First-principles data

DFT (r2SCAN) gives BaZr4N6 (#13) a K0 of 138 GPa.
r2SCAN+rVV10 predicts that TlBiSn6Te8 (#225) has a density of 6.88 g/cm^3 and a cohesion energy of 3.15 eV atom⁻¹.
DFT (r2SCAN) predicts that Ir16Be8Al8H (Fmm2) (no spin) has an E_f of -0.81 eV atom⁻¹.
DFT (r2SCAN) gives Ca2PtSi (#63) (elements: metals) a minimum swap energy ΔE_swap over pairs of unlike atoms of 0.92 eV.
DFT (r2SCAN) gives ScAl7O12 (R3c) a cell volume per atom of 8.9 Å³/atom.
hybrid DFT (HSE06) predicts that KBa2NbO4(O2) (#62) has a computed minimum direct energy gap of 3.90 eV and a computed Eg (with SOC) of 3.90 eV.
DFT (r2SCAN) predicts that Pd2Cd2Al (#139) has a density of 9.27 g/cm^3, an energy above the convex hull of competing phases of 5 meV per atom, a cohesion energy of 3.37 eV atom⁻¹ and a total DOS at the Fermi energy of 0.33 per eV per atom.
DFT (r2SCAN) gives beta′-MoO3(0 0 1) (remark: may be polar) a surface energy per unit area of 1.81 J/m^2.
DFT (PBEsol) predicts that Th2HfSnC2 (#194) has a magnetization M of 0.00 μB/atom.
DFT (PBEsol) predicts that orthorhombic Ni4B3 has a cell volume per atom of 8.2 Å³/atom. Experiment gives it a volume of 8.36 Å³/atom (diffraction).
DFT (r2SCAN) gives RePt (#164) a computed bandgap of 0.00 eV.
a fit to the RPA's screening (on r2SCAN's bands) predicts that Ga2S3 (#122) has a reciprocal screening length of 1.25 Å⁻¹.
DFT (r2SCAN) gives Pd5Be4P (#38) a computed bandgap of 0.00 eV.
DFT (r2SCAN) predicts that CeNi3 (#71) has a magnetization M of 0.04 μB/atom.
the study of doping limits (r2SCAN, against HSE06's band edges) gives Zn2Mo3O8 (#166) a p-type doping limit relative to the valence band maximum of 1.33 eV and an n-type doping limit below the conduction band minimum of -0.25 eV.
DFT (r2SCAN) gives H2Si2C2O (#164) a magnetization M of 0.00 μB/atom.
DFT (r2SCAN) predicts that GdGe39PSe8S31 (P1) has an E_f of -0.27 eV atom⁻¹.
DFT (r2SCAN) gives Ca2V2O7 (#92) a magnetization M of 0.00 μB/atom.
r2SCAN+U predicts that Ni2Fe3RhO8 (#12) has a K0 of 203 GPa.
DFT (r2SCAN) gives ScAlO3 (#33) a cell volume per atom of 10.7 Å³/atom. Experiment gives ScAlO3 (Pnma) a volume of 9.30 Å³/atom (283 K, diffraction).
DFT (r2SCAN) gives KMoO3 (#63) a cell volume per atom of 12.4 Å³/atom.
DFT (r2SCAN) gives BiNbO5 (#9) a magnetization M of 0.00 μB/atom.
hybrid DFT (HSE06) gives Ti4SnO10 (P-1) a computed minimum direct energy gap of 3.45 eV and a computed Eg (with SOC) of 3.45 eV.
DFT (r2SCAN) gives NiHf31O64 (#35) a cell volume per atom of 11.1 Å³/atom.